With MVS, we obtain for C18H10F6 (P-1, no. 2) (under 6 GPa pressure) a calculated smallest direct gap of 1.131 eV.

With DFT-HSE06, we obtain for Ca4N2Se (Cmcm, no. 63) (under 5 GPa pressure) a calculated smallest direct gap of 2.034 eV.

Calculations on Ag5SbO4S (P4/nmm, no. 129) with DFT-HSE06 yield a calculated smallest direct gap of 1.319 eV.

With DFT-HSE06, we obtain for rhombohedral BiFeO3 (shear strain of +1.8% between the [0001] and [11-20] directions) a calculated smallest direct gap of 3.574 eV, a largest spin moment on one atom of 4.062 μB, an energy relative to the unstrained cell of 0.362 meV/atom and a shear stress of 0.501 GPa. Experimentally, unstrained BiFeO3 (rhombohedrally distorted perovskite, R3c) has an ordered moment of 4.11 μB (single crystal, for Fe).

With RS-DDH+SOC, we obtain for K3Na2AuO2Te (P-4m2, no. 115) a calculated smallest direct gap of 3.788 eV.

With SCAN, we obtain for LaYO3 (R-3, no. 148) (under 6 GPa pressure) a calculated smallest direct gap of 4.913 eV.

With BLYP+D3(BJ), we obtain for K4CdAs2 (R-3m, no. 166) a calculated smallest direct gap of 0.909 eV.

With DFT-HSE06, we obtain for Ag2Se (Cmcm) a calculated smallest direct gap of 1.381 eV. When Ag2Se (P212121) is measured, the band gap is 0.2 eV (polycrystal).

With DFT (LDA), we obtain for BaMoO4 (I41/amd, no. 141) a calculated smallest direct gap of 4.001 eV. In experiments on BaMoO4 (scheelite, I41/a), the optical gap is 4.5 eV (powder, ball-milled 5 h at 500 rpm, crystallite size 24 nm, UV-Vis absorption).

Calculations on tetragonal Mg2TiO4 with DFT-HSE06 yield a calculated smallest direct gap of 5.289 eV.

With HSE12s, we obtain for ordered In0.25Al0.75As0.25P0.25Sb0.5 (I212121, no. 24) a calculated smallest direct gap of 1.643 eV.

Calculations on K2CdSiTe4 (Fmm2, no. 42) ((010)-plane biaxial strain: +2.25%) with DFT-r2SCAN yield a calculated smallest direct gap of 1.063 eV.